| crystal | space group | case | functional | remark | result | experiment |
|---|---|---|---|---|---|---|
| trigonal Te | - | - | DFT-LDA | - | V/N 31.0 Å^3/atom | volume 34.00 Å³/atom (diffraction) |
| MgPb4SSe4 | I4mm | - | MACE-MPA-0 (machine-learned potential) | - | lowest optical-branch frequency at the BZ center (negative for an imaginary mode) -103.7 cm^-1 | - |
| SmMnCu4Ga | Pnma | - | DFT (PBE) | - | lattice parameter a 8.222 Å; lattice parameter b 5.101 Å; cell length c 10.39 Å | - |
| orthorhombic In1 Ni2 Sb1 | Pmn2_1, #31 | uniaxial [001] strain of -1.5% | DFT (PBEsol) | - | distance from Sb to its farthest first-shell neighbor 2.647 Å; mean transverse normal strain 0.520 % | - |
| rutile SnO2 | P42/mnm | - | revPBE | - | lowest optical-branch frequency at the BZ center (negative for an imaginary mode) 53.98 cm^-1 | - |
| orthorhombic S2 Se1 Te2 Zn5 | C222, #21 | - | Stillinger-Weber (force field) | - | B0 82 GPa | - |
| trigonal ordered MoS1.5Se0.5 | P3m1, #156 | - | HSE06@PBE | - | computed band-gap energy 1.17 eV | MoS1.5Se0.5 (alloy, P63/mmc): optical gap 1.79 eV (1 layer, photoluminescence) |
| hexagonal B2 N1 Sb1 | P-6m2, #187 | - | rev-vdW-DF2 | - | crystallographic density Dx 4.242 g/cm^3; mean NN distance 1.941 Å; lattice parameter a 3.362 Å; cell length c 6.294 Å; mean bond length between the Sb site and its 3 nearest neighbours 1.941 Å | - |
| α-Ta5Si3 | I4/mcm, #140 | (001)-plane biaxial strain: +2.4% | WC | - | density of states N(E) averaged over approximately EF ± 0.4 eV 0.378 states/eV per atom | - |
| hexagonal Mo1 N2 V1 | P-6m2, #187 | - | MACE-MPA-0 (machine-learned potential) | - | V/N 9.5 Å^3/atom | - |
| GeSi3O8 | C2 | +0.8% biaxial strain in the (001) plane | HSE06 hybrid DFT | - | computed smallest direct gap 6.919 eV | - |
| tetragonal Ca6 Ge1 O2 Sn1 | P4/mmm, #123 | - | DFT (PBEsol) | doubtful | isotropic shear modulus μ (Hill approximation) 47.83 GPa; Young's modulus (Voigt–Reuss–Hill average) 114.0 GPa; elastic constant C11 128.8 GPa; elastic constant C12 22.34 GPa; elastic constant C13 33.07 GPa; elastic constant C33 119.8 GPa | - |
| monoclinic ordered PdGe0.5Si0.5 | P2_1, #4 | (001)-plane biaxial strain: -0.8% | PET-OMAD-S (machine-learned potential) | doubtful: it relaxed to a cell whose proportions differ from the given one's by over 8% | ΔE vs. the undeformed cell 0.943 meV per atom; direction-averaged in-plane stress σip (positive for tension) -1.146 GPa | - |
| rhombohedral C1 Cd1 O3 | R-3c, #167 | cell parameters taken from MnCO3 | r2SCAN meta-GGA | - | mean NN distance 1.459 Å; mean bond length between the Cd site and its 6 nearest neighbours 2.192 Å | - |
| trigonal Co10 Fe3 Pt1 | P3m1, #156 | - | EAM (force field) | - | B0 172 GPa | - |
| rhombohedral Al1 In1 O3 | R3, #146 | - | r2SCAN meta-GGA | doubtful | harmonic mean of the directional hole effective masses 3.337 mₑ | - |
| tetragonal Al1 Zr2 | I4/mcm, #140 | (001)-plane biaxial strain: +0.5% | r2SCAN meta-GGA | - | V/N 21.1 Å^3/atom | - |
| tetragonal PbTiO3 | P4mm | - | DFT (PBE) | - | lattice parameter a 3.837 Å; cell length c 4.755 Å; crystallographic density Dx 7.188 g/cm^3; mean NN distance 1.990 Å; minimum distance from O to its nearest neighbors 1.742 Å; distance from O to its farthest first-shell neighbor 1.988 Å | a = 3.902, c = 4.143 Å (tetragonal perovskite), density 7.9 g/cm³ (single crystal) |
| hexagonal ordered Mo0.5W0.5N | P-6m2, #187 | P-6m2 configuration, 8% heteroatomic pairs | SevenNet-l3i5 (machine-learned potential) | - | ΔEf -0.23 eV/atom | - |
| trigonal Al1 N2 Nb1 | P3m1, #156 | cell parameters taken from WAlN2 | DFT (PBE) | - | computed band-gap energy 0.00 eV | - |
| trigonal Ga1 N2 Y1 | P3m1, #156 | (0001)-plane biaxial strain: +1.2% | DFT (PBE) | doubtful: it includes the strain energy of another functional's geometry | ΔE vs. the undeformed cell -1.621 meV per atom | - |
| trigonal Ag3 In1 | P-3m1, #164 | (0001)-plane biaxial strain: +2.4% | DFT-LDA | - | density of states N(E) averaged over approximately EF ± 0.2 eV 0.291 states/eV per atom; direction-averaged in-plane stress σip (positive for tension) 3.767 GPa | - |
| CoNiAl2 | P4/mmm | - | DFT (PBE) | - | density of states N(E) averaged over approximately EF ± 0.2 eV 0.513 states/eV per atom; avg. Fermi velocity vF 4.358 10⁵ m/s; DOS spin polarization near EF -6.42 %; largest local magnetic moment (spin contribution) 0.613 Bohr magnetons | - |
| tetragonal Ge1 Si5 | I-4m2, #119 | (001)-plane biaxial strain: -1.5% | SevenNet-0 (machine-learned potential) | - | lowest optical-branch frequency at the BZ center (negative for an imaginary mode) 129.7 cm^-1 | - |